Simulation summary

Crystal; Symmetry; System; Theory; Remark; Result; lab value
Ge3Bi2Se2Te4; R3m; -; OFR2; doubtful: it includes the strain energy of another functional's geometry; formation energy -0.13 eV atom⁻¹; -
Re5Al intermetallic; Cmmm; -; SevenNet-l3i5 (machine-learned potential); -; lowest ω_opt(Γ) (< 0 if imaginary) 32.68 cm⁻¹; -
mercury zinc selenide HgZnSe2; R3m; -; DFT-HSE06; -; atomic volume 26.2 Å3/atom; -
aluminum selenide AlSe; -; freestanding sheet, -2% biaxial strain in its plane; rev-vdW-DF2; -; lowest ω_opt(Γ) (< 0 if imaginary) 59.00 cm⁻¹; -
A15 W; -; -; DFT-r2SCAN; -; atomic volume 16.2 Å3/atom; volume 16.42 Å³/atom (diffraction)
CuTa4W5 intermetallic; P4/mmm; -; PBEsol+DMFT; -; "largest long-lived d-shell local moment in the paramagnetic state 0.009 Bohr magnetons; maximum equal-time d-shell moment 0.518 Bohr magnetons; mass enhancement m*/m 1.001"; -
CdSn3S3Se; R3m; on the lattice of CdPb3S3Se; DFT-HSE06; -; calculated Eg (direct) 1.027 eV; -
TaNi7 intermetallic; P-6m2; -; DFT-PBEsol; without LO-TO splitting; highest-frequency Γ mode without LO–TO splitting 294 cm⁻¹; -
Al5P2AsSb2; Imm2; at 1.5 GPa; DFT-HSE06; -; calculated band gap 1.52 eV; -
CTe2; Pbcn; -; HSE06+D3; -; atomic volume 38.7 Å3/atom; -
Sn5SiGe6; P3m1; -3% biaxial strain in the (0001) plane, other dimensions held; MS-B86bl; -; DOS within ~0.4 eV of EF 0.079 states/eV per atom; -
lead cadmium telluride Pb3CdTe4; R-3m; -; DFT-PBEsol; -; atomic volume 31.7 Å3/atom; -
NbRu2Fe intermetallic; P4/mmm; -; SevenNet-0 (machine-learned potential); without LO-TO splitting; highest-frequency Γ mode without LO–TO splitting 198 cm⁻¹; -
Ir8Ni intermetallic; I4/mmm; -; DFT-HSE06; -; DOS within ~0.2 eV of EF 0.848 states/eV per atom; -
HfZrSi2As2; P4mm; on the lattice of HfZrGe2As2; DFT-PBEsol; -; calculated band gap 0.00 eV; -
In3P2As; I4/mmm; -; r2SCAN+D3(BJ); -; DOS within ~0.2 eV of EF 0.493 states/eV per atom; -